Simulation summary

Ni [P6_3/mmc] | DFT (r2SCAN) | volume 10.6 Å^3/atom; vs experiment: Ni (Fm-3m): volume 10.94 Å³/atom (diffraction)
rhombohedral LiNiO2 | SevenNet-0 (machine-learned potential) | volume 8.7 Å^3/atom
MgGeN2 [R3m], under biaxial strain of +0.75% in the (0001) plane | DFT (r2SCAN) | volume 12.1 Å^3/atom
AuAg3In4 [P3m1] | DFT (PBEsol) | volume 20.4 Å^3/atom
NbN [Fm-3m] | PET-OMAD-S (machine-learned potential) | volume 10.5 Å^3/atom; vs experiment: volume 10.52 Å³/atom (diffraction)
Gd2FeRh5B2 [P4/mbm] | PBE+U | volume 14.6 Å^3/atom
WGeSi [P4mm] | MACE-MPA-0 (machine-learned potential) | volume 14.4 Å^3/atom
PtPdCo2Si4 [Pm], ε_[010] = -1%, uniaxial | DFT (PBE) | volume 13.4 Å^3/atom
MnFeNi2 [Pmm2] | MACE-MPA-0 (machine-learned potential) | volume 11.6 Å^3/atom
Ag2CoPb [Fm-3m] | DFT (PBE) (remark: not the ground state) | volume 18.9 Å^3/atom
LuYAl2O6 [R32], under biaxial strain of +1% in the (10-10) plane | PET-MAD-S 1.6 (machine-learned potential) (remark: doubtful: the cells may differ in a second way, such as a distortion that only some of them made, so their differences needn't come from the stated change) | volume 10.1 Å^3/atom
rock-salt CaSe [Fm-3m] | DFT (PBE) | volume 26.5 Å^3/atom
cuprite-type Ag2O, under biaxial strain of -0.5% in the (001) plane | SCAN | volume 17.7 Å^3/atom; vs experiment: unstrained Ag2O (Pn-3m): volume 17.50 Å³/atom (diffraction)
CaMg9Co2 [P6/mmm], -0.8% uniaxial strain along [1-100] | CHGNet 0.3.0 (machine-learned potential) | volume 21.9 Å^3/atom
SnGeSi [C2/m], under biaxial strain of +0.5% in the (001) plane | SevenNet-l3i5 (machine-learned potential) | volume 25.9 Å^3/atom
CdZn3Se2Te2 [P-4m2] | MACE-MPA-0 (machine-learned potential) | volume 28.3 Å^3/atom
TaC [P6_3/mmc] | PET-MAD-S 1.6 (machine-learned potential) | volume 13.0 Å^3/atom; vs experiment: TaC (Fm-3m): volume 11.04 Å³/atom (diffraction)
InGa2N3 [P3m1] | PET-MAD-S 1.6 (machine-learned potential) | volume 12.7 Å^3/atom
Hf2Zr2C3N [R3m], +1% uniaxial strain along [0001] | DFT (LDA) | volume 12.2 Å^3/atom
TiPt2PdSi4 [Pm], under biaxial strain of -1.5% in the (001) plane | PET-OMat-S (machine-learned potential) | volume 15.1 Å^3/atom
BiS3 [R3m] | PBE+D4 | volume 24.1 Å^3/atom
CdSnAs2 [Aem2] | PET-OMAD-S (machine-learned potential) | volume 28.1 Å^3/atom
CdHgSe2 [R3m] | DFT (r2SCAN) | volume 29.3 Å^3/atom
CoCuAl3 [P3m1], under biaxial strain of -1% in the (11-20) plane | EAM (force field) | volume 15.7 Å^3/atom